Simulation summary

MgSb2O6 (P42/mnm), (100) surface, 9.4 Å film
functional: DFT-PBEsol
computed smallest direct gap: 1.759 eV
expt.: bulk MgSb2O6 (P42/mnm): optical gap 4.05 eV (the middle of three measurements from 3.86 to 4.3 eV, at an unstated temperature)

TiTaRu2 (P4/mmm)
functional: RPBE
DOS within ~0.2 eV of E_F: 0.772 states/eV per atom
mean Fermi velocity ⟨v_F⟩: 3.306 10⁵ m/s

Ga2AlAs3(11-20) slab (P3m1), film 10.1 angstroms in thickness
functional: r2SCAN+D3(BJ)
VBM depth below vacuum: 5.34 eV

ordered Hf0.5Zr0.5Au2 (C2/m)
functional: DFT-PBE
remark: doubtful: it includes the strain energy of another functional's geometry
E_f: -0.55 eV per atom

NaLiAl2Se4 (C2221), (110) surface, 13.2 Å film
functional: PET-OMAD-S (machine-learned potential)
γ_surf: 0.29 J/m2

BaHg (Pm-3m), neutral Hg interstitial, 32-atom cell
functional: DFT-PBEsol
DOS within ~0.4 eV of E_F: 0.712 states/eV per atom

ordered Hg0.5Zn0.5S(11-20) slab (P3m1), film 3.9 angstroms in thickness
functional: DFT-PBEsol
mean NN distance: 2.296 Å
distance between the top and bottom atomic planes of the slab: 2.558 Å
shortest nearest-neighbor distance: 2.244 Å

CdZn3S3Se (Cm)
functional: DFT-r2SCAN
remark: doubtful: it includes the strain energy of another functional's geometry
E_f: -0.90 eV per atom

tungsten trisulphide (P4/ncc), nanosheet, 1-layer-thick film
functional: DFT-HSE06
computed band gap: 1.68 eV

Pd5Ni (P-3m1)
functional: DFT-PBE
lattice constant a: 2.766 Å
c-axis length: 13.33 Å

TiSnS3Se (P3m1), V_S× (site 2 of 3), 24-atom simulation cell
functional: DFT (LDA)
remark: doubtful: the moment doesn't fit the electron count, so bands are partly filled on this k-mesh
computed E_gap (HOMO-LUMO): 0.000 eV

Cu3Al (P4/mmm)
functional: DFT-PBE
lattice constant a: 3.708 Å
c-axis length: 3.676 Å

R8 silicon, V_Si× (site 1 of 2), 32 atoms per supercell, pure elements as reference
functional: modified Tersoff (force field)
remark: doubtful: it relaxed to a cell whose proportions differ from the given one's by over 8%
formation enthalpy: 1.42 eV

Ba2ZrHfO6 (Fm-3m)
functional: DFT-PBE
mean clamped-ion dielectric constant: 4.729
zero-frequency electronic refractive index (directional average): 2.175
birefringence n_∥ − n_⊥ relative to the optic axis: 0.000

WMoN2 (Imm2), (100) surface, 8.6 Å film
functional: DFT-r2SCAN
WF: 4.46 eV

ZrReSi (P-62m)
functional: DFT-PBEsol
DOS within ~0.2 eV of E_F: 0.280 states/eV per atom

Cr3B4(100) slab (Immm), film 7.2 angstroms in thickness
functional: DFT-PBE
remark: doubtful
WF: 4.38 eV
expt.: Cr3B4 (Immm): work function 3.1 eV (thermionic emission)

NiPS4 (C2/m), nanosheet, 2-layer
functional: DFT-HSE06
computed band gap: 0.00 eV

gallium(II) telluride (R3m), nanosheet, 3-layer
functional: PBE+D3(BJ)
directionally averaged hole effective mass (harmonic mean): 1.045 m_0

BaSrHfZrO6 (Pmmm)
functional: DFT-PBEsol
remark: doubtful: the cell and its end members may not have kept one structure
ΔH_mix relative to Ba2HfZrO6 (P4/mmm) and Sr2HfZrO6 (P4/mmm): 1.493 meV atom⁻¹

zinc-blende indium(III) antimonide
functional: PW91
volume: 36.0 Å3/atom
expt.: volume 33.98 Å³/atom (diffraction)

ordered InP0.5Sb0.5 (P3m1), V_In× (next to 1 P and 3 Sb), 36 atoms per supercell, pure elements as reference
functional: DFT (LDA)
remark: doubtful: it includes the strain energy of another functional's geometry
formation enthalpy: 1.96 eV

ordered Mg0.5Cd0.5I2, nanosheet
functional: DFT-PBE
remark: doubtful: the cell and its end members may not have kept one structure
ΔE_mix vs. isostructural 2D CdI2 and 2D MgI2: 3.254 meV atom⁻¹

Sn2Ge2H, nanosheet, bromine replacing the outermost hydrogen
functional: DFT (LDA)
remark: doubtful
WF: 5.79 eV

AgAlSb4O12 (P2/m)
functional: r2SCAN+D3(BJ)
remark: doubtful
DOS within ~0.4 eV of E_F: 0.053 states/eV per atom

WMo3Te8 (Pmm2), neutral Mo vacancy (site 3 of 3), 24-atom cell
functional: rev-vdW-DF2
average outward movement of the atoms coordinating the defect site: -0.077 Å
maximum host-atom displacement: 0.247 Å

spinel cadmium indate, V_Cd×, 28 atoms per supercell, pure elements as reference
functional: SevenNet-0 (machine-learned potential)
formation enthalpy: 5.01 eV

ordered Ge0.5Si0.5O2 (P2_1)
functional: PBE0@PBE
computed band gap: 6.67 eV

PbSnSe2Te (R3m), nanosheet, 1-layer-thick film
functional: DFT (LDA)
remark: doubtful: it includes the strain energy of another functional's geometry
E_f: -0.18 eV per atom

Zr6CN3 (R3), V_N× (site 2 of 3), 30-atom simulation cell
functional: DFT-PBE
DOS within ~0.4 eV of E_F: 0.613 states/eV per atom

ScNbSe2Te2 (Pmn2_1), nanosheet, 2-layer
functional: optB88-vdW
energy of cleavage: 0.36 J/m2

Al2CTe (R3m), (11-20) surface, 9.2 Å film
functional: HSE06@PBE
computed smallest direct gap: 1.358 eV